1. ordered Cd0.4Zn0.6S0.4Se0.6 (R3m), (11-20) in-plane biaxial strain of +2%: HSE06 calculated VBM–CBM gap 1.5 eV
2. Na2Tl3Br5 (C2/m): HSE12s calculated VBM–CBM gap 3.3 eV
3. LaOsSi3 (I4mm), -3% biaxial strain in the (001) plane, other dimensions held: PBEsol calculated VBM–CBM gap 0.0 eV
4. Pd2AgGa (I4/mmm): HSE06 calculated VBM–CBM gap 0.0 eV
5. MgAl3O (Pm-3m): r²SCAN calculated VBM–CBM gap 0.0 eV
6. In4Al3Sb4As3 (R3m): HISS+SOC (remark: doubtful: the gap is so narrow that the bands may be crossed or inverted) calculated VBM–CBM gap 0.1 eV
7. Mg3V2O8 (magnesium orthovanadate) (Cmce), (100) in-plane biaxial strain of +1%: LDA calculated VBM–CBM gap 3.3 eV; vs measured: unstrained Mg3V2O8 (Cmce): optical gap = 3.85 eV (fundamental absorption boundary, optical absorption)
8. Zn3Si2GeP6 (C2): r²SCAN calculated VBM–CBM gap 0.9 eV
9. MnGa2Se4 (I-4), -3.6% biaxial strain in the (001) plane: r²SCAN calculated VBM–CBM gap 1.5 eV; vs measured: unstrained MnGa2Se4 (defective chalcopyrite, I-4): band gap = 2.67 eV (single crystal, 0 K, temperature-dependent optical absorption)
10. In6N5As (P31m): BLYP calculated VBM–CBM gap 0.0 eV
11. MgRh5 (P-62m), (0001) in-plane biaxial strain of +1%: HSE06 calculated VBM–CBM gap 0.0 eV
12. Ti4Pt4In2BiSb (I-4), +4.5% uniaxial strain parallel to [110]: DD-r²SCANH+SOC calculated VBM–CBM gap 0.9 eV
13. Ta5Mo (P4/mmm): HSE06 calculated VBM–CBM gap 0.0 eV
14. RbTaSI4 (C2), on the lattice of RbTaSBr4: DD-r²SCANH calculated VBM–CBM gap 1.8 eV
15. MgCdCu (P4/nmm): HISS+SOC calculated VBM–CBM gap 0.0 eV
16. ordered In0.2Al0.8P0.6As0.4 (R3m): HSE06 calculated VBM–CBM gap 1.9 eV